Computed values

We ran DFT (PBE) on ordered LuGa0.5Al0.5O3 (space group C2/m, monoclinic) and found that its enthalpy of formation is -2.95 eV atom⁻¹.
When CsSbO3 (space group Pm-3m) is calculated with DFT (PBEsol), the lattice parameter a is 4.136 angstrom, the mass density is 7.103 g/cm^3, the average nearest-neighbor distance ⟨dNN⟩ is 2.239 angstrom and the mean bond length at the Cs site for 12-fold coordination is 2.925 angstrom.
We ran PBE+D3(BJ) on MgZnCl4 (space group C2/m) and found that its arithmetic mean of the Voigt and Reuss shear moduli is 12.56 GPa, its VRH Young's modulus is 32.06 GPa and its Poisson's ratio (Voigt–Reuss–Hill average) is 0.276.
When Ti6BGa2 (space group P-62m) is calculated with DFT-LDA (remark: doubtful: it includes the strain energy of another functional's geometry), the enthalpy of formation is -0.48 eV atom⁻¹.
We ran DFT (PBE) on the (101) facet of manganese distannide (space group I4/mcm, tetragonal) (8.2 Å thick) (remark: doubtful: it includes the strain energy of another functional's geometry) and found that its γ_surf is 0.61 J m⁻².
When WTi3Se5Te2S (space group P3m1, trigonal) is calculated with DFT (PBE), the density of states N(E) averaged over approximately EF ± 0.4 eV is 0.466 states/eV per atom.
When a freestanding sheet of arsenic triselenide is calculated with WC (remark: doubtful: it includes the strain energy of another functional's geometry), the enthalpy of formation is -0.03 eV atom⁻¹.
When NbSi7C8 (space group P3m1) is calculated with DFT-LDA, the lattice parameter a is 3.085 angstrom and the lattice parameter c is 20.57 angstrom.
We ran PET-OMat-S (machine-learned potential) on Ga2AlAsN2 (space group Pm, monoclinic) and found that its arithmetic mean of the Voigt and Reuss shear moduli is 47.30 GPa, its VRH Young's modulus is 120.0 GPa, its ω_max(Γ) of the simulation cell is 729.9 cm^-1, its energy of mixing ΔE_mix (reference states: Ga2AlN3 and Ga2AlAs3, both in space group Pm) is 299.7 meV per atom, its Poisson's ratio (Voigt–Reuss–Hill average) is 0.268 and its longitudinal wave velocity of the polycrystalline aggregate is 5.596 km/s.
When a slab model of the (100) surface of ordered W0.5Mo0.5GeSi (slab thickness of about 8 Å, surface indexed in the ordered cell) is calculated with DFT (PBE), the lattice parameter a is 3.281 angstrom, the cell parameter along the b axis is 6.570 angstrom, the average nearest-neighbor distance ⟨dNN⟩ is 2.593 angstrom and the thickness between the outermost atoms is 6.927 angstrom.
When ordered W0.75Mo0.25 (space group P21/m, monoclinic) is calculated with DFT (PBEsol), the min. internuclear distance is 2.725 angstrom.
When the (100) facet of Ni3Fe (space group I4/mmm, tetragonal) (5.3 Å thick) is calculated with DFT (PBE), the total magnetic moment per atom is 1.26 Bohr magnetons per atom.
When the (101) surface of FeGe2 (space group I4/mcm) (9.4 Å film) is calculated with DFT (PBEsol) (remark: not the ground state), the density of states N(E) averaged over approximately EF ± 0.2 eV is 0.588 states/eV per atom, the spin polarization ratio near the Fermi energy is -29.92 % and the largest atomic spin magnetic moment is 1.567 μB.
When the (100) facet of PdSeS (space group Pca21, orthorhombic) (8.7 Å thick) is calculated with DFT (PBE) (remark: doubtful: it includes the strain energy of another functional's geometry), the γ_surf is 0.48 J m⁻².
We ran r2SCAN+D3(BJ) on the (010) facet of zinc silicate (space group Pbam, orthorhombic) (4.7 Å thick) and found that its γ_surf is 1.47 J m⁻².
We ran r2SCAN meta-GGA on a slab model of the (11-20) surface of tantalum nitride (~7 Å thick) and found that its density of states N(E) averaged over approximately EF ± 0.2 eV is 0.491 states/eV per atom.
When the Te_As defect in aluminum arsenide (on 1 of 16 sublattice sites) is calculated with DFT (PBEsol) (remark: doubtful), the total spin magnetic moment of the cell is 0.180 μB and the largest atomic spin magnetic moment is 0.002 μB.
We ran DFT (PBEsol) on the (010) facet of FeNiB2 (space group Amm2, orthorhombic) (4.3 Å thick) and found that its γ_surf is 3.38 J m⁻².
When the C_N defect in TaMoN2 (space group P-3m1, trigonal) (12.5% C doping) is calculated with r2SCAN meta-GGA, the lattice parameter a is 2.907 angstrom, the lattice parameter c is 5.749 angstrom, the average bond length at the dopant site (6 nearest neighbors) is 2.180 angstrom and the change in average atomic volume is 1.038 %.
When Pt2Mo-type MoNi2 (space group Immm, orthorhombic) is calculated with DFT (PBE), the computed VBM–CBM gap is 0.00 eV.
When Ta3WN4 (space group P-6m2) is calculated with AM05, the density of states N(E) averaged over approximately EF ± 0.4 eV is 0.277 states/eV per atom.
When the V_Hf (q = 0) defect in Hf2Ge (space group I4/mcm, tetragonal) (24-atom supercell at -2% (001) epitaxial strain) is calculated with DFT (PBE), the average nearest-neighbor outward relaxation at the defect site is -0.011 angstrom and the maximum atomic displacement in the host lattice is 0.235 angstrom.
When the (001) surface of Hf3Zr2 (space group C2/m) (7.2 Å film) is calculated with DFT-LDA, the density of states N(E) averaged over approximately EF ± 0.2 eV is 1.446 states/eV per atom.
When a sheet of TlGaTeS (space group R3m) (1 layer) is calculated with DFT-LDA (remark: doubtful: it includes the strain energy of another functional's geometry), the enthalpy of formation is -0.17 eV atom⁻¹.
We ran r2SCAN meta-GGA on alpha-tungsten disilicide (remark: doubtful: it includes the strain energy of another functional's geometry) and found that its enthalpy of formation is -0.30 eV atom⁻¹. Experiment gives WSi2 (I4/mmm) a formation enthalpy of -92.9 kJ/mol (tetragonal).
When a freestanding sheet of InGaSe3 (space group R3m, rhombohedral) (1-layer-thick film) is calculated with PBE+D3(BJ) (remark: doubtful), the VBM depth below vacuum is 6.13 eV.
When the H_i (q = 0) defect in MgCu2-type ZrZn2 (24-atom supercell, Zn-rich conditions) is calculated with PET-OMat-S (machine-learned potential), the formation energy E_f is -0.06 eV.
When the (111) facet of Cu3Au-type HfRh3 (11.2 Å thick) is calculated with r2SCAN meta-GGA, the density of states N(E) averaged over approximately EF ± 0.2 eV is 0.932 states/eV per atom.
We ran DFT (PBEsol) on rubidium hexaiodoplatinate (space group Fm-3m, cubic) and found that its V/N is 38.4 Å^3/atom. When Rb2PtI6 (Fm-3m) is measured, the volume is 39.20 Å³/atom (diffraction).
We ran DFT (PBE) on a neutral K vacancy (site 1 of 3) in K6Si2O7 (space group P21/c) (30-atom cell, from the pure elements) and found that its formation energy E_f is 3.18 eV.
We ran DFT (PBEsol) on S substituting for Br in a sheet of AuBr (1 in 18) and found that its lattice parameter a is 5.849 angstrom, its cell parameter along the b axis is 5.764 angstrom, its thickness between the outermost atoms is 4.168 angstrom, its average bond length at the dopant site (2 nearest neighbors) is 2.260 angstrom and its areal strain based on area per atom is -0.157 %.
We ran DFT (PBE) on the Zn_In defect in indium arsenide (on 1 of 16 sublattice sites) and found that its ΔE_sub is 0.47 eV.